Formula & Symmetry & Case & Theory & Remark & Result & observed \\
\hline
Al₂NP & #166 & (10-10) surface plane, 4.6 Å thin film & GGA-PBE & doubtful: the k-mesh, or the interpolation on it, may be too coarse & density of states N(E) averaged over approximately EF ± 0.2 eV 0.307 states/eV per atom & - \\
B2 NiAl & #221 & (110) surface plane, 10.2 Å thin film & GGA-PBE & - & work function 4.8 eV & work function = 4.81 eV (CsCl structure (B2), (110) face, photoemission low-energy cutoff) \\
BiSbTe₃ & #12 & two-dimensional structure, 2L & PBE+D3(BJ) & - & E_vac − E_CBM 4.4 eV & - \\
1T-SnSSe & - & two-dimensional structure, 1-layer & HSE06@PBE & doubtful & E_vac − E_CBM 4.8 eV & - \\
CdMgO₂ & #6 & - & r2SCAN meta-GGA & - & D_calc 4.994 g/cm³; avg. NN distance rNN 2.020 Å; a-axis lattice constant 5.883 Å; lattice parameter b 3.376 Å; unit cell dimension c 8.475 Å; conventional unit cell angle β 90.07 deg & - \\
Sn₂Ag₂Sr & #139 & neutral Sr_Sn, 25-atom simulation cell & DFT-LDA & - & mean radial displacement of the defect's first coordination shell (positive outward) 0.362 Å; maximum change in position of a host atom 0.604 Å & - \\
PtTiSe₃Te & #8 & two-dimensional structure, 4L & r2SCAN meta-GGA & - & theoretical bandgap 0.0 eV & - \\
B4P3N & P-43m & - & revPBE & doubtful: it includes the strain energy of another functional's geometry & energy of mixing ΔE_mix (reference states: BN and BP, both in space group F-43m) 341.3 meV/atom & - \\
GeO2 & Pa-3 & (001) surface, 4.8 Å film & GGA-PBE & - & avg. NN distance rNN 1.845 Å; distance between the top and bottom atomic planes of the slab 3.910 Å; shortest interatomic distance d_min 1.796 Å & - \\
ReWO₆ & #123 & - & GGA-PBEsol & - & a-axis lattice constant 5.357 Å; unit cell dimension c 3.785 Å & - \\
antiperovskite PbSr₃O & - & - & MACE-MPA-0 (machine-learned potential) & - & atomic volume 28 Å³/atom & volume = 27.32 Å³/atom (diffraction) \\
Sn₂AlGaMn₂ & #99 & neutral v_Sn (next to 4 Al, 1 Ga and 4 Mn), 24-atom simulation cell & r2SCAN meta-GGA & - & mean radial displacement of the defect's first coordination shell (positive outward) -0.043 Å; maximum change in position of a host atom 0.101 Å & - \\
SiCO4 & C2221 & neutral O interstitial, 24-atom cell, from the pure elements & PW91 & doubtful: it includes the strain energy of another functional's geometry & ΔEf 2.1 eV & - \\
YAgSe2 & P3m1 & (11-20) surface, 8.3 Å film & DFT-LDA & - & avg. NN distance rNN 2.591 Å; distance between the top and bottom atomic planes of the slab 6.650 Å; shortest interatomic distance d_min 2.508 Å & - \\
W₄As₄IBr₃ & #6 & - & DFT-LDA & doubtful: it includes the strain energy of another functional's geometry & E_form 0.0 eV/atom & - \\
CuCo2S4 & I41/amd & Ag substituting for Cu, 1 in 4 & r2SCAN meta-GGA & - & ΔE_sub 0.9 eV & - \\